Within r2SCAN+rVV10, Cs2TiS6 (C2/c) is found to have a volume of 28.4 Å³/atom.

Within DFT-PBE, Na2PdH4 (#139) is found to have a volume of 13.5 Å³/atom.

Experiment gives K4BeP2 (R-3m) a volume of 32.36 Å³/atom (diffraction). Within DFT-HSE06, K4BeP2 (#166) is found to have a volume of 32.2 Å³/atom.

CaHg2Al2 (#139) (nonmagnetic calculation) was studied in DFT-r2SCAN, where its volume equals 22.1 Å³/atom.

Measurements on FeO2 (P1) find a volume of 14.21 Å³/atom (diffraction). Within r2SCAN+U, FeO2 (Pa-3) is found to have a volume of 9.7 Å³/atom.

Ta5S2 (#139) was studied in r2SCAN+rVV10, where its volume equals 17.0 Å³/atom.

Within DFT-r2SCAN, TiFe4Si3 (#229) is found to have a volume of 10.7 Å³/atom.

Sr2NiO2Cl2 (#139) was studied in DFT-r2SCAN, where its volume equals 17.6 Å³/atom.

Within DFT-r2SCAN, Mg2SeI2 (#72) is found to have a volume of 32.4 Å³/atom.

Ag2CuSO4 (#139) was studied in r2SCAN+D4, where its volume equals 12.7 Å³/atom.

Within r2SCAN+rVV10, Li(NH3)Br (#31) is found to have a volume of 13.9 Å³/atom.

Within r2SCAN+rVV10, La2CdSb4 (#115) is found to have a volume of 30.2 Å³/atom.

As measured, Y5Ga3 (P4/ncc) has a volume of 25.85 Å³/atom (diffraction). Within DFT-PBE, Y5Ga3 (#193) is found to have a volume of 26.4 Å³/atom.

Within DFT-r2SCAN, Cu2TaNbO6 (#148) is found to have a volume of 11.0 Å³/atom.

CsBaMg3P3 (#129) was studied in LAK, where its volume equals 26.2 Å³/atom.

Within DFT-r2SCAN, Yb3AgIn2 (#164) is found to have a volume of 25.9 Å³/atom.